formula; symmetry; system; experiment; theory; remark; mean atomic volume [Å3/atom]
LiAgSbNbO₆; R3; -; -; DFT (r2SCAN); -; 11
MnCoNi₂ intermetallic; Pmmm; ε_[100] = -1%, uniaxial; -; MEAM (force field); -; 11
bcc vanadium; -; -; volume = 13.83 Å³/atom (diffraction); DFT (LDA); -; 13
NaLaZr2O6; I-42m; -; -; DFT (r2SCAN); -; 14
GaS; R3m; -; GaS (P63/mmc): volume = 21.57 Å³/atom (diffraction); PBE+D3(BJ); -; 21
Ta₂Cu intermetallic; P4/mmm; -; -; SevenNet-l3i5 (machine-learned potential); doubtful: it relaxed to a cell whose proportions differ from the given one's by over 8%; 18
zinc metastannate; Pnma; -; -; DFT-PBE; -; 12
naquite (iron monosilicide); -; -; -; DFT (LDA); -; 11
In₃Ga₂As₅ (indium gallium arsenide); Cm; -2% (100) biaxial strain; -; DFT (LDA); -; 25
face-centered cubic ruthenium; -; -; Ru (P63/mmc): volume = 13.57 Å³/atom (diffraction); DFT-PBEsol; -; 13
germanium dioxide; I4̄m2; -1% (100) biaxial strain; unstrained GeO2 (P42/mnm): volume = 9.26 Å³/atom (diffraction); DFT-PBE; -; 18
Pt₃Al₃BC; Amm2; -; -; PET-OMat-S (machine-learned potential); -; 15
AgNiAl; R3m; -; -; DFT-PBE; -; 15
NbV₄C₃ (niobium vanadium carbide); P6₃/mmc; at 5 GPa; -; GFN1-xTB (tight binding); -; 10
GaBiO₃ (gallium bismuth oxide); R3̄c; -; -; DFT-PBE; -; 12
AgPd2AuGe2; P3m1; -; -; DFT-PBEsol; -; 16
HfTa₂ZrSi₄ (hafnium tantalum zirconium silicide); Pmm2; -; -; DFT (r2SCAN); -; 17
Heusler Ni₂MgIn; -; -; -; DFT-PBE; -; 15
GaSnN2; R-3m; at 7.5 GPa; -; CHGNet 0.3.0 (machine-learned potential); doubtful: it relaxed to a cell whose proportions differ from the given one's by over 8%; 12
Pt₄Na₇Sb (platinum sodium antimonide); R3; -; -; MACE-MPA-0 (machine-learned potential); -; 27
cubic strontium titanate; Pm3̄m; optimized from Pm-3m input geometry; volume = 11.85 Å³/atom (diffraction); rigid-ion Morse (force field); -; 12
Al₂CS; P3m1; -; -; PET-OMat-S (machine-learned potential); -; 16
SnSeS; P1; -0.5% (001) biaxial strain; -; PET-OMat-S+D3(BJ) (machine-learned potential); -; 24
Ba₂Zr₂Ni₃O₈ (barium zirconium nickel oxide); I4/mmm; -; -; DFT-PBEsol; -; 14